First-principles data

When rock-salt LaTe (Fm-3m) is calculated with DFT (PBEsol), the volume is 33 Å³/atom. When it is measured, the volume is 32.91 Å³/atom (diffraction).
When Hf3 O8 Sn1 (I212121) is calculated with MACE-MPA-0 (machine-learned potential), the volume is 14 Å³/atom.
When Ga1 Ta3 (Cmmm) is calculated with PET-OMat-S (machine-learned potential), the volume is 18 Å³/atom.
When Hf1 N3 Zr2 (P-3m1) (biaxial ε∥ = -1%, (0001) plane) is calculated with SevenNet-l3i5 (machine-learned potential), the volume is 12 Å³/atom.
When ordered VSSe0.5Te0.5 (P3m1) is calculated with PBE+D3(BJ), the volume is 19 Å³/atom.
We ran SevenNet-l3i5 (machine-learned potential) on AgLaO2 (P63/mmc) and found that its volume is 20 Å³/atom.
We ran EAM (force field) on nickel trialuminide (NiAl3) (I4/mmm) and found that its volume is 15 Å³/atom.
We ran r2SCAN meta-GGA on In2AlGaP3As (Amm2) and found that its volume is 24 Å³/atom.